formula	space group	system	functional	remark	result	measured
K₂Ge(IO₃)₆	P3	-	r²SCAN, of the electrons alone, at long wavelengths	-	refractive index 1.769; birefringence 0.079	-
Lu₂OsAu	Fm3̄m	-	PBEsol	-	magnetic moment 0.00 μB/atom	-
LaTeCl	P4/nmm	-	a calculation of effective masses (r²SCAN on HSE06+D3's structure, without spin-orbit coupling)	-	mean hole mass 0.91 mₑ; density-of-states mass of the electrons 0.45 mₑ; electron mass in the lightest direction 0.34 mₑ; electron mass in the heaviest direction 0.84 mₑ; electrons' distance to the next band at their edge 1.28 eV; density-of-states mass of the holes 1.11 mₑ	-
YSn₂	Cmcm	-	r²SCAN with the coupling to phonons	-	Sommerfeld coefficient γ in r2SCAN 3.94 mJ/(mol K²)	-
KPd₂As₂	C2/m	-	r²SCAN+rVV10	-	volume 22.9 Å³/atom	-
Rb2TeI4Cl2	I4/mmm	-	r2SCAN	-	formation energy -1.07 eV/atom	-
IrPd₆Pt₉P₂	C2/m	-	r2SCAN	-	width of the hyperbolic range of photon energy 0.00 eV; chroma C* 4; lightness L* 85; redness a* 0.00; yellowness b* 4; least plasma energy over polarisations 2.50 eV	-
Co3SnGe2	P6/mmm	-	r2SCAN	-	density 8.53 g/cm³; energy above competing phases 7 meV/atom; cohesive energy 4.26 eV/atom; states at Fermi level 0.32 per eV per atom	-
LaZnSbO	P4/nmm	-	HSE06	-	calculated least direct gap 0.61 eV; density 6.61 g/cm³; energy above competing phases -68 meV/atom	-
Ca9P	P-3m1	-	r2SCAN	-	magnetic moment 0.11 μB/atom	-
RbBaAlF₆	P3m1	-	r2SCAN	-	calculated least direct gap 8.79 eV	-
AcMgGeH	P6̄m2	-	an optimally tuned hybrid (PBE-based, with a spin-orbit correction)	-	calculated excess of the least direct gap over the band gap, by the optimally tuned hybrid 0.00 eV	-
Na3VS4	I-43m	temperature: 600, doping: 21	a constant relaxation time in r²SCAN with spin-orbit coupling	-	Seebeck coefficient with 10²¹ electrons per cm³ at 600 K from the bands alone -114 μV/K; Seebeck coefficient with 10²¹ holes per cm³ at 600 K from the bands alone 118 μV/K	-
Cu₂GaTe₂I	I4̄m2	-	r²SCAN+rVV10	-	density 5.94 g/cm³; energy above competing phases 26 meV/atom; cohesive energy 3.22 eV/atom	-
Ca₂B₆O₁₁	P2₁/c	-	r2SCAN	without LO-TO splitting	highest zone-center phonon 1455 cm-1	-
monoclinic ZrO₂	P2₁/c	-	vdW-DF3-opt2	-	magnetic moment 0.00 μB/atom	-
VW2B4	Immm	-	r²SCAN, from the optical spectrum	-	plasma energy of the free electrons 4.89 eV	-
Tl3AsO4	P63	-	HSE06	-	calculated least direct gap 3.58 eV	-
PbIBr	R3̄m	-	r²SCAN+rVV10	-	magnetic moment 0.00 μB/atom	-
WSCl4	I4/m	-	r²SCAN+rVV10	-	magnetic moment 0.00 μB/atom	-
PdAs2	Pa-3	-	r2SCAN	-	volume 18.3 Å³/atom	volume = 17.87 Å³/atom (diffraction)
FeB-type ZrGe	-	-	phonons alone in PBEsol, at 300 K	-	mean free path of electrons at 300 K 18.5 nm	-
CaNiN	P4/mmm	compare: structure	PBE	-	volume in PBE 15.13 Å³ per atom; formation energy in PBE -0.633 eV per atom	CaNiN (P42/mmc): volume = 14.98 Å³/atom (diffraction)
PtGaSi	F-43m	-	r2SCAN	-	volume 16.7 Å³/atom	-